NbHfPt2S8 in C2/m; rVV10; ΔH_f: -0.92 eV per atom
MnCrB₈ in P2/m, no. 10; PET-OMat-S (machine-learned potential); V/N: 7.3 Å^3/atom
CaMgSb₂ in I4/mmm, no. 139; PBEsol; modulus of rigidity (Hill average): 29.08 GPa; VRH Young's modulus: 70.33 GPa; C11: 90.27 GPa; C12: 35.04 GPa; C13: 16.03 GPa; C33: 60.97 GPa
Co3FePdNi3 in P4mm; MACE-MPA-0 (machine-learned potential); lowest zone-center optical phonon frequency (negative if imaginary): 76.49 cm⁻¹
LaCuF₆ in R-3, no. 148; LDA+U; calculated VBM–CBM gap: 1.72 eV
UPt₂Sn in P6₃/mmc, no. 194; HSE06; total magnetic moment per atom: 0.54 μB per atom
Ti₂PSb in P6₃/mmc, no. 194; r2SCAN; density of states within about 0.2 eV of the Fermi energy: 0.357 states/eV per atom
WInO₄ in Cmmm, no. 65, -2% uniaxial strain along [010]; HSE06 (remark: doubtful: the k-mesh, or the interpolation on it, may be too coarse); density of states within about 0.2 eV of the Fermi energy: 0.064 states/eV per atom
LaMnGe in P4/nmm, no. 129, -1% uniaxial strain along [001]; LDA; strain energy: 0.374 meV/atom; uniaxial stress σ (positive in tension): -0.483 GPa
rhombohedral tetraaluminium tricarbide, +3.6% shear strain between [1-100] and [11-20]; LC-ωPBE; calculated VBM–CBM gap: 6.97 eV [observed: unstrained Al4C3 (R-3m): band gap = 3.0 eV (approximate value)]
CaCePd₂As₂ in Pmma, no. 51, -2.4% uniaxial strain along [001]; PET-OMat-S (machine-learned potential); V/N: 21.2 Å^3/atom
Cs₂PtI₆ (cesium hexaiodoplatinate(IV)) in Fm-3m, no. 225; PBEsol (remark: doubtful); directionally averaged hole effective mass (harmonic mean): 0.758 m_0
6H-zinc monosulfide, +3% uniaxial strain along [11-20]; Stillinger-Weber (force field); V/N: 19.9 Å^3/atom [observed: unstrained ZnS (8-layer polytype, P63mc): volume = 19.71 Å³/atom (diffraction)]
PbB2ZrO6 in R-3, at 4 GPa; PBEsol; calculated VBM–CBM gap: 3.76 eV
Rh₂MnIn in P4/mmm, no. 123, spins 120° spiral; PBEsol; total magnetic moment per atom: 0.00 μB per atom
HgS (mercury(II) sulfide) in Pnma, no. 62; r²SCAN+D3(BJ); V/N: 24.7 Å^3/atom [observed: HgS (F-43m): volume = 25.05 Å³/atom (diffraction)]
TaRhCu₄ in F-43m, no. 216; HSE06 (remark: doubtful: it includes the strain energy of another functional's geometry); ΔH_f: -0.11 eV per atom
FeTe (ferrous telluride) in Cmcm, no. 63, on the lattice of VTe; AM05; total magnetic moment per atom: 0.00 μB per atom
SnGeSeTe in R3m, no. 160, +2% biaxial strain in the (10-10) plane, other dimensions held; mBEEF; strain energy: 3.782 meV/atom; average in-plane stress (tensile positive): 1.019 GPa
TaIrCu₄ in F-43m, no. 216; PET-OMAD-S (machine-learned potential); polycrystalline longitudinal elastic wave velocity v_l: 4.967 km s⁻¹; polycrystalline shear wave velocity: 2.554 km s⁻¹; Debye characteristic temperature from elastic data: 368.3 K
YVNi₂Sn₂ in R3m, no. 160; r2SCAN; ΔH_f: -0.44 eV per atom
Mn₂IrAl₂B₂ in Cmmm, no. 65; PBEsol+DMFT; max. long-lived d moment (PM state): 0.670 μB; largest instantaneous d-shell magnetic moment: 1.951 μB; mass enhancement factor: 1.794
CrSnO₂ in P6₃/mmc, no. 194, spins up-up-down-down; PBEsol; maximum local spin moment: 2.831 μB; magnetic energy difference ΔE vs. the FM-start calculation: 1.796 meV per Cr atom; density of states within about 0.4 eV of the Fermi energy: 0.182 states/eV per atom
SnGe₄SeTe₄ in I4/mmm, no. 139; r2SCAN (remark: doubtful: the gap is so narrow that the bands may be crossed or inverted); calculated minimum direct band gap: 0.146 eV
Ta₈Ru₃Mg in P4/mmm, no. 123; MACE-MPA-0 (machine-learned potential); lowest zone-center optical phonon frequency (negative if imaginary): 38.91 cm⁻¹
PtNi₂In₄ in R-3m, no. 166, +1.5% uniaxial strain along [0001]; r2SCAN; mean transverse normal strain: -0.665 %
SiO₂ (silicon(IV) oxide) in P6₂22, no. 180; LDA; V/N: 13.5 Å^3/atom [observed: volume = 13.23 Å³/atom (diffraction)]
HfCoC₂ in P4/nmm, no. 129; SOGGA; density of states within about 0.2 eV of the Fermi energy: 0.437 states/eV per atom
V₁₁Fe in Immm, no. 71; r²SCAN+rVV10; density of states within about 0.4 eV of the Fermi energy: 1.301 states/eV per atom
SrCu₂O₂ in I4₁/amd, no. 141; r2SCAN; electron effective mass: 0.53 m_0
K2ZrF4Br2 in I4/mmm; SevenNet-0 (machine-learned potential); ΔH_f: -2.84 eV per atom
Li3VS3Te in R3m; PBEsol; lowest zone-center optical phonon frequency (negative if imaginary): 49.45 cm⁻¹; orientationally averaged electronic relative permittivity ε_r,∞: 3.837; isotropically averaged refractive index n(λ → ∞): 1.959